Calculated properties

Within PET-MAD-S 1.6 (machine-learned potential), Ga$_2$TiO$_5$ [C2/c, monoclinic] (+1.6% uniaxial strain along [010]) is found to have a mean atomic volume of 10 Å^3/atom.
Within DFT (PBE), Si$_2$CGe [Pmm2, orthorhombic] is found to have a mean atomic volume of 16 Å^3/atom.
TaSiC$_2$ [P3m1, trigonal] (+0.5% biaxial strain in the (0001) plane) was studied in DFT (PBE), where its mean atomic volume equals 12 Å^3/atom.
Within DFT (PBEsol), GeSi$_5$ [Pmma, orthorhombic] is found to have a mean atomic volume of 21 Å^3/atom.
Experiment gives HfSiO4 (I41/amd) a volume of 10.73 Å³/atom (diffraction). Within SCAN, HfSiO$_4$ (hafnium silicate) [F$\bar{4}$3m, cubic] is found to have a mean atomic volume of 23 Å^3/atom.
CoCu [P6$_3$/mmc, hexagonal] was studied in PET-OMat-S (machine-learned potential), where its mean atomic volume equals 11 Å^3/atom.
Within rev-vdW-DF2, Ge$_2$SbGaTe$_5$ [P3m1, trigonal] is found to have a mean atomic volume of 28 Å^3/atom.
TaW$_3$ [Cmmm, orthorhombic] was studied in DFT (PBEsol), where its mean atomic volume equals 16 Å^3/atom.
MgGeN$_2$ (magnesium germanium nitride) [P3m1, trigonal] was studied in DFT (PBE), where its mean atomic volume equals 12 Å^3/atom.
Within PBE+D3(BJ), W$_3$TaS$_8$ [P$\bar{6}$m2, hexagonal] is found to have a mean atomic volume of 18 Å^3/atom.
In the lab, Y2O3 (Ia-3) shows a volume of 14.81 Å³/atom (diffraction). monoclinic Y2O3 [C2/m] was studied in MACE-MPA-0 (machine-learned potential), where its mean atomic volume equals 14 Å^3/atom.
Si$_4$C [C2/m, monoclinic] (at 9 GPa) was studied in DFT (PBEsol), where its mean atomic volume equals 15 Å^3/atom.